Computed values

BaNd₂Ti₃O₁₀ (P2₁/m) was studied in B3LYP (remark: it relaxed far from the starting structure), where its heat of formation equals -3.54 eV/atom.

Within G0W0@PBE, vacancy-ordered double perovskite cesium hexaiodotellurate(IV) (on the r2SCAN+rVV10 structure) is found to have a calculated band gap of 2.09 eV. When it is measured, the optical gap is 1.5 eV (powder, 300 K, UV-visible absorption onset).

Ni₃P (trinickel phosphide) (I-4) was studied in optB88-vdW, where its heat of formation equals -0.40 eV/atom. When it is measured, the formation enthalpy is -220 kJ/mol, or -0.57 eV/atom.

cerussite (lead(II) carbonate) (Pnma) was studied in revPBE+D3 (remark: D3 may have made this false), where its heat of formation equals -1.39 eV/atom. In experiments on PbCO3 (Pnma), the formation enthalpy is -699.2 kJ/mol (cerussite, 298.15 K).

Within rev-vdW-DF2, MnGa4 (Im-3m) is found to have a longitudinal elastic wave velocity of 5.26 km/s, a transverse acoustic velocity of 3.18 km/s and a ΘD of 404 K. When it is measured, the Debye temperature is 389 K (cubic PtHg4 type, calorimetric, relaxation calorimetry).

Within r2SCAN0, BaCuSF (P4/nmm) is found to have a unit cell dimension a of 4.105 Å and a lattice parameter c of 9.025 Å. When it is measured, a = 4.123, c = 9.033 Å.

Within revPBE, CeRhAs (Pnma) is found to have a local spin moment on Ce of 0.00 μB.

Within r2SCAN+D3, Tl₂TeI₆ (P2₁/c) is found to have a unit cell dimension a of 7.757 Å, a cell length b of 8.381 Å, a lattice parameter c of 13.608 Å and a unit-cell angle β of 124.07 °. Measurements on it find a = 7.765, b = 8.174, c = 13.756 Å (X-ray powder diffraction, on the paper's own axes).

Within HSE06, B2 TiRu (Pm-3m) is found to have a volume per atom of 14.3 Å³/atom. Experiment gives TiRu (Pm-3m) a volume of 14.47 Å³/atom (diffraction).

Within HSEsol, ilmenite nickel titanium trioxide (remark: without LO-TO splitting) is found to have a highest optical phonon frequency at Γ of 735 cm-1. In the lab, it shows a highest zone-centre phonon of 705 cm⁻¹ (powder, Raman spectroscopy).

Within BLYP, Cu₁₂Sb₄S₁₃ tetrahedrite is found to have a volume per atom of 21.0 Å³/atom. When it is measured, the volume is 19.00 Å³/atom (295 K, diffraction).

AlB2-type niobium diboride was studied in optB88-vdW, where its volume per atom equals 9.3 Å³/atom.

Li₂B₄O₇ (LB4) (I4₁cd) was studied in PBE0, where its unit cell dimension a equals 9.467 Å and its lattice parameter c equals 10.733 Å. When Li2B4O7 (I41cd) is measured, a = 9.479 Å.

Within vdW-DF-cx, MnPS3 (C2/m) is found to have a local spin moment on Mn of 4.12 μB. In experiments on MnPS3 (C2/m), the ordered moment is 4.43 μB (monoclinic layered, antiferromagnetic, for Mn, neutron powder diffraction).

LaRu₄P₁₂ (Im-3) was studied in LAK, where its single-crystal elastic constant C33 equals 286 GPa, its single-crystal elastic constant C44 equals 111 GPa and its single-crystal elastic constant C66 equals 111 GPa.

Within BLYP, CoNb2O6 (Pbcn) is found to have a heat of formation of -2.38 eV/atom.